DFT results

ZnBeSi2N4 [Pc]; r2SCAN; shear elastic modulus 150 GPa; Young's modulus 368 GPa
LiV2N3 [Cmcm]; r2SCAN; shear elastic modulus 73 GPa; Young's modulus 181 GPa
ZnMoN2 [P63/mmc]; r2SCAN; shear elastic modulus 121 GPa; Young's modulus 317 GPa
CuCd2InSe4 [Cm]; r2SCAN+rVV10; shear elastic modulus 17 GPa; Young's modulus 47 GPa
Mg3Ag3Zn8 [Pm-3m], no spin; r2SCAN; shear elastic modulus 26.8 GPa; Young's modulus 69.7 GPa
Y5Zr3N8 [R-3m]; r2SCAN; shear elastic modulus 150 GPa; Young's modulus 361 GPa
ZrN [P63/mmc]; r2SCAN; shear elastic modulus 175 GPa; Young's modulus 427 GPa [observed: ZrN (NaCl type, Fm-3m): shear modulus 159 GPa; ZrN (fcc, Fm-3m): Young's modulus 510 GPa]
Pt2NiGe [P4/mmm]; r2SCAN; shear elastic modulus 75 GPa; Young's modulus 201 GPa
ErLuIn [P63/mmc]; r2SCAN; shear elastic modulus 36 GPa; Young's modulus 90 GPa
Mo2O5 [I-4]; r2SCAN+U; shear elastic modulus 56 GPa; Young's modulus 148 GPa
Fe2Al3 [I4/mmm]; r2SCAN; shear elastic modulus 101 GPa; Young's modulus 239 GPa
Sc2Ti2N3 [C2/m]; r2SCAN; shear elastic modulus 138 GPa; Young's modulus 332 GPa
Y4SbSe3 [R-3m]; r2SCAN; shear elastic modulus 39 GPa; Young's modulus 101 GPa
Os2Al3 [I4/mmm]; r2SCAN+rVV10; shear elastic modulus 134 GPa; Young's modulus 335 GPa
TiTaN [P3m1]; r2SCAN; shear elastic modulus 134 GPa; Young's modulus 341 GPa
CaAlO(BO3) [Ccc2]; r2SCAN; shear elastic modulus 30 GPa; Young's modulus 81 GPa
TiTa6Nb2 [P-3m1]; r2SCAN; shear elastic modulus 50 GPa; Young's modulus 137 GPa
Bi4Ir6O19 [I23]; r2SCAN; shear elastic modulus 51 GPa; Young's modulus 134 GPa
double perovskite Ba2ScNbO6 [Fm-3m]; r2SCAN; shear elastic modulus 101 GPa; Young's modulus 250 GPa
Sr2BeO3 [C2/c]; r2SCAN; shear elastic modulus 45 GPa; Young's modulus 114 GPa
Nb2SnC MAX phase; r2SCAN; shear elastic modulus 84 GPa; Young's modulus 215 GPa [observed: Young's modulus 216 GPa]
Al2MoO6 [P42/mnm]; r2SCAN+U; shear elastic modulus 137 GPa; Young's modulus 344 GPa
Ti3Mo3B4 [Amm2]; r2SCAN; shear elastic modulus 183 GPa; Young's modulus 442 GPa
A15 Ti3Sb; PBEsol; shear elastic modulus 30 GPa; Young's modulus 83 GPa